Rh3Y2Si [P63/mmc, #194], neutral Rh vacancy defect, 36-atom cell, chemical potentials of the pure elements | HSE06 (remark: doubtful: it includes the strain energy of another functional's geometry) | ΔE_f: 2.86 eV
SrN6 (010) [Fddd, #70], 14.4 Å thick film | LDA | calculated band gap: 3.38 eV
Cu2FeSr3O9 [P-3, #147], neutral Sr vacancy defect (site 1 of 2), 45-site supercell | PBEsol | mean density of states in a window of roughly ±0.4 eV centred on E_F: 0.637 states/eV per atom | spin polarization P close to the Fermi level: -22.38 % | total spin magnetic moment of the cell: 13.47 μ_B | maximum atom-resolved spin moment: 2.266 μ_B
ordered GaP0.8As0.2 (100) [I-4m2, #119], 5.8 Å thick film | PBEsol | calculated band gap: 0.19 eV; vs lab value: bulk GaP0.8As0.2 (alloy, F-43m): band gap 2.2 eV (300 K)
RhNb5Ta2 [I4/mmm, #139] | HSE06 | mean density of states in a window of roughly ±0.4 eV centred on E_F: 0.643 states/eV per atom
Al3W [I4/mmm, #139] | r2SCAN | mean atomic volume: 14.9 Å3/atom
InNi3 [P63/mmc, #194], substitutional Au on the In site, sublattice concentration 1/6 | HSE06 (remark: doubtful: it includes the strain energy of another functional's geometry) | ΔE_sub: 0.12 eV
AuCa2Ge2 (010) [C2/m, #12], 4.4 Å thick film | r2SCAN+SOC | calculated band gap: 0.00 eV